{"compound": "SnSi3O8", "space_group": "Fmm2", "method": "PBEsol", "remark": "without LO-TO splitting", "highest-frequency Γ mode without LO–TO splitting [cm-1]": 1190}
{"compound": "MoHfSe2Te2", "system": "free-standing 2D crystal", "method": "rVV10", "remark": "doubtful", "electron work function [eV]": 4.6}
{"compound": "MoWGeSi3", "space_group": "P4mm", "method": "PBEsol", "atomic volume [Å^3/atom]": 14}
{"compound": "quartz-type germania", "method": "rigid-ion Morse (force field)", "elastic tensor component C44 [GPa]": 19.72, "VRH Poisson's ratio": -0.131, "polycrystalline longitudinal sound velocity [km s⁻¹]": 3.317, "polycrystalline transverse sound velocity [km s⁻¹]": 2.478, "elastic Debye temperature θD [K]": 310.6, "lab value": "C44 37 GPa (single crystal, Brillouin scattering), longitudinal speed of sound 4.1 km/s (α-quartz, polycrystal), transverse speed of sound 2.55 km/s (α-quartz, polycrystal); GeO2 (amorphous): Poisson's ratio 0.21; GeO2 (tetragonal, P42/mnm): Debye temperature 870 K"}
{"compound": "Fe2PI", "space_group": "P-6m2", "method": "SCAN", "near-Fermi-level density of states (DOS, window half-width ≈ 0.2 eV) [states/eV per atom]": 1.177, "average vF [10⁵ m/s]": 2.259, "spin polarisation near the Fermi level [%]": -45.71, "maximum site-projected spin moment [Bohr magnetons]": 2.593}
{"compound": "Au4In3Sn", "space_group": "Pmm2", "system": "-3% biaxial strain in the (010) plane", "method": "PBE", "remark": "doubtful: the k-mesh, or the interpolation on it, may be too coarse", "near-Fermi-level density of states (DOS, window half-width ≈ 0.2 eV) [states/eV per atom]": 0.323}
{"compound": "MgSnTe2", "space_group": "P-6m2", "method": "rev-vdW-DF2", "remark": "doubtful: it includes the strain energy of another functional's geometry", "formation energy from the elements [eV atom⁻¹]": -0.3}
{"compound": "B4N3P", "space_group": "Cm", "system": "+1.5% biaxial strain in the (001) plane", "method": "PBE", "hole effective mass (harmonic mean over directions) [m_0]": 0.381, "E_strained − E_unstrained [meV per atom]": 6.477, "mean in-plane normal stress in the tension-positive convention [GPa]": 9.102}